Computed values

* Cd4SnTe5 (I4/mmm): DFT (LDA) V/N 27.0 Å3/atom
* Al3AsGa3P5 (P3m1, no. 156): DFT-PBEsol V/N 20.7 Å3/atom
* Be2Cd2STe3 (P3m1, no. 156): r²SCAN+SOC V/N 26.5 Å3/atom
* As4CdGa2Sn (I-42m, no. 121): PBE0-1/3 V/N 25.2 Å3/atom
* AsIn3Te4Zn (P1, no. 1): r²SCAN+D3(BJ) V/N 32.2 Å3/atom
* GeSiTi2 (P2/m, no. 10): DFT-PBEsol V/N 14.8 Å3/atom
* Ge2HgNiY (I-4m2, no. 119): DFT-r2SCAN V/N 18.6 Å3/atom
* EuGe2-type barium disilicide, uniaxial [0001] strain of +1.2%: OFR2 V/N 25.1 Å3/atom [lab value: unstrained BaSi2 (P-3m1): volume 25.20 Å³/atom (diffraction)]
* SiH3Br (Cmc21), at 3 GPa: DFT (LDA) (remark: doubtful: it relaxed to a cell whose proportions differ from the given one's by over 8%) V/N 12.7 Å3/atom
* BiFTe (P3m1, no. 156): rVV10 V/N 25.8 Å3/atom
* zinc-blende CdSe (F-43m): DFT (LDA) V/N 27.5 Å3/atom [lab value: CdSe (P63mc): volume 28.05 Å³/atom (diffraction)]
* Sc4CS3 (I4/mmm): optB86b-vdW V/N 16.4 Å3/atom
* Cu2Hf (P6/mmm, no. 191), under biaxial strain of +1.5% in the (0001) plane: DFT-r2SCAN V/N 15.0 Å3/atom
* cubic boron phosphide: DFT-r2SCAN V/N 11.6 Å3/atom [lab value: volume 11.77 Å³/atom (diffraction)]
* In2Al3As2Sb3 (R3m): AM05 V/N 29.0 Å3/atom
* O2S3Sb2Sr2 (C2/m, no. 12), under biaxial strain of -2.4% in the (001) plane: PBEsol+D3 V/N 20.2 Å3/atom
* LaSc2Ga3 (P4/mmm), -0.8% biaxial strain in the (001) plane: HISS V/N 21.0 Å3/atom
* La3SnO (Imm2): MACE-MPA-0 (machine-learned potential) V/N 28.3 Å3/atom
* AlGa3In3Sb7 (R3m, no. 160): DFT-PBEsol V/N 31.2 Å3/atom
* K2CdSiS3Te (Cm): r²SCAN+SOC V/N 28.7 Å3/atom
* K2O4RbRe (I-4, no. 82), pressure: 10 GPa: DFT-PBEsol V/N 15.5 Å3/atom
* beryllium selenide (BeSe) (P4/nmm, no. 129), uniaxial [100] strain of -1%: GFN1-xTB (tight binding) V/N 19.2 Å3/atom
* CoGeHf (P4/nmm, no. 129): DFT-r2SCAN V/N 15.2 Å3/atom
* NaGaAs (C2/m): DFT-PBEsol V/N 23.0 Å3/atom